r2SCAN run on ordered Hf₀.₄Ti₀.₆N (Immm), +1.6% biaxial strain in the (001) plane (remark: doubtful) finished: ΔE vs. the undeformed cell = 8.932 meV/atom
PBE+D3(BJ) run on ordered In₀.₇₅Ga₀.₂₅Se (Pm) finished: Hill-averaged shear modulus GH = 15.94 GPa, VRH-averaged elastic modulus E = 40.18 GPa, Poisson's ratio (Hill) = 0.260
PBE0@PBE run on M-YNbO₄ finished: computed band gap Eg = 6.4 eV [experiment: band gap 4.55 eV (monoclinic fergusonite, powder, UV-vis diffuse reflectance)]
HSE06@PBE run on Sn₃S₅Se, two-dimensional structure finished: computed smallest direct gap = 1.904 eV